Computed values

Within rev-vdW-DF2, a two-dimensional structure of tetragonal Mg1 O2 Pb1 [P4mm, tetragonal] (2-layer slab) (remark: doubtful) is found to have a CBM depth below vacuum of 2.79 eV.

HfTiSi2O8 [I-4m2] was studied in MS2 (remark: doubtful: it includes the strain energy of another functional's geometry), where its heat of formation equals -3.15 eV atom⁻¹.

the orthorhombic ordered Sc0.5Ga0.5N(0 1 0) surface [Pmmn, orthorhombic] (slab thickness = 6.7 Å) was studied in DFT-PBE, where its surface energy σ equals 0.87 J m-2.

Within DFT-HSE06, gaspéite (NiCO3) is found to have a calculated widest gap in the density of states around EF of 5.166 eV, a calculated energy gap between occupied and unoccupied states of 5.166 eV and a maximum site-projected spin moment of 1.751 μB. When it is measured, the ordered moment is 1.9 μB (for Ni, at 4.5 K, by neutron diffraction, on a powder).

the tetragonal Al2 Co1 Cu1(1 1 0) surface [P4/mmm, tetragonal] (slab thickness = 8.0 Å) was studied in PW91, where its vacuum work function equals 4.66 eV.

A two-dimensional structure of H1 Si4 (outermost H replaced by Br) was studied in HSE06@PBE, where its IP equals 5.67 eV.

Within DFT (LDA), the (001) surface of monoclinic ZrO2 [P21/c] (10.6 Å film) (remark: doubtful: it includes the strain energy of another functional's geometry) is found to have a surface energy σ of 1.82 J m-2. As measured, ZrO2 (monoclinic, P21/c) has a mean surface energy of 2.9 J/m² (surface enthalpy, hydrated surface, averaged over facets, calorimetry on nanoparticles).

Within DFT-PBE, a Mo atom occupying a Zr lattice site in monoclinic N3 Ti2 Zr1 [C2/m, monoclinic] (1 in every 5 substituted) is found to have a ΔE_sub of 2.65 eV.

Within WC, the 2H-SiC(10-10) surface (H-terminated 16.0 Å slab) is found to have a CBM depth below vacuum of 2.49 eV.

Within DFT-PBE, the monoclinic Pb3 Se2 Sn1 Te2(1 0 0) surface [C2/m, monoclinic] (slab thickness = 21.6 Å) is found to have a CBM depth below vacuum of 3.64 eV.

The neutral Al vacancy in trigonal Al1 Sb1 [P3m1, trigonal] (biaxially strained by +2.25% in the (0001) plane, cell of 36 atoms) was studied in DFT (LDA) (remark: doubtful), where its total magnetic moment per cell equals 0.148 μB and its maximum site-projected spin moment equals 0.013 μB.

the gamma-TeO2(0 1 0) surface (slab thickness = 10.2 Å) was studied in DFT-PBEsol (remark: doubtful: it includes the strain energy of another functional's geometry), where its surface energy σ equals 0.36 J m-2.

tetragonal Ba4 O12 Pb1 Sn1 Zr2 [I4/mmm, tetragonal] was studied in DFT-PBEsol (remark: doubtful), where its direction-averaged hole mass mh (harmonic mean) equals 1.384 m0.

Within DFT (LDA), a two-dimensional structure of ordered AlSe0.5S0.5 is found to have an IP of 6.08 eV.

Within PET-MAD-S 1.6+D3(BJ) (machine-learned potential), monoclinic Mo1 S6 W2 [Cm, monoclinic] is found to have a heat of formation of -1.03 eV atom⁻¹.

An Al atom occupying a Ge lattice site (site 2 of 6) in trigonal ordered Ge0.75Si0.25 [P3m1, trigonal] (1 in every 24 substituted) was studied in DFT-PBE, where its ΔE_sub equals 0.36 eV.

Within rev-vdW-DF2, monoclinic Mo2 Se2 Te6 W1 Zr1 [Pm, monoclinic] is found to have a heat of formation of -0.39 eV atom⁻¹.

the monoclinic Al4 O8 Si1(0 0 1) surface [C2/m, monoclinic] (slab thickness = 14.8 Å) was studied in DFT-PBEsol, where its surface energy σ equals 1.88 J m-2.

The neutral Se vacancy in tetragonal Pb3 S2 Se1 [I4/mmm, tetragonal] (relative to the pure elements, supercell of 30 atoms) was studied in DFT-PBE (remark: doubtful), where its E_form equals 1.93 eV.

Within PBE+D3(BJ), the neutral Si vacancy in tetragonal ordered Sn0.5Si0.5S2 [P-4m2, tetragonal] (relative to the pure elements, supercell of 24 atoms) is found to have an E_form of 5.20 eV.

Within DFT (LDA), the cubic Mn1 S1(1 1 0) surface [Fm-3m, cubic] (slab thickness = 8.5 Å) is found to have a total magnetic moment per atom of 1.84 μ_B/atom.

monoclinic Cd5 Hg1 S3 Te3 [Pm, monoclinic] was studied in HSE06@PBE, where its calculated widest gap in the density of states around EF equals 0.795 eV and its calculated energy gap between occupied and unoccupied states equals 0.795 eV.

triclinic Cd4 Hg1 S1 Se5 Zn1 [P1, triclinic] was studied in DFT-PBE, where its heat of formation equals -0.57 eV atom⁻¹.

rhombohedral Ge2 Hf2 Ni1 Pt1 [R3m, rhombohedral] was studied in optB88-vdW, where its calculated widest gap in the density of states around EF equals 0.801 eV and its calculated energy gap between occupied and unoccupied states equals 0.801 eV.

Within rigid-ion Morse (force field), the (010) surface of Sc2TiSiO7 [Cm] (4.4 Å film) is found to have a surface energy σ of 1.59 J m-2.

Within DFT-r2SCAN, neutral interstitial B in orthorhombic C1 N5 Ti6 [Cmmm, orthorhombic] (24-atom simulation cell) is found to have a density of electronic states g(E) within roughly 0.4 eV on either side of the Fermi level of 0.380 states/eV per atom.

A two-dimensional structure of hexagonal S2 W1 [P63/mmc, hexagonal] (3-layer slab) was studied in DFT-PBE, where its electron effective mass m* equals 0.57 m0.

Within PBE+D3(BJ), monoclinic ordered W0.75Mo0.25Te1.75Se0.25 [Pm, monoclinic] is found to have a heat of formation of -0.15 eV atom⁻¹.

HfNbS4 [P-3m1] was studied in r²SCAN+D3(BJ), where its density of electronic states g(E) within roughly 0.4 eV on either side of the Fermi level equals 0.334 states/eV per atom.

The (010) surface of ScCu2InO4 [C2/m] (4.8 Å film) was studied in DFT (LDA), where its nearest-neighbor distance averaged over all atoms equals 1.853 Å, its vertical distance between the film's topmost and bottommost nuclei equals 3.090 Å and its min. internuclear distance equals 1.769 Å.

the tetragonal F1 P1 Sr1 Zn1(1 0 0) surface [P4/nmm, tetragonal] (slab thickness = 6.1 Å) was studied in PBE0@PBE, where its IP equals 4.73 eV.

Within DFT (LDA), a Na atom occupying a Mg lattice site in ilmenite-type MgSnO3 [R-3, rhombohedral] (1 in every 8 substituted) (remark: doubtful: it includes the strain energy of another functional's geometry) is found to have a ΔE_sub of 4.49 eV.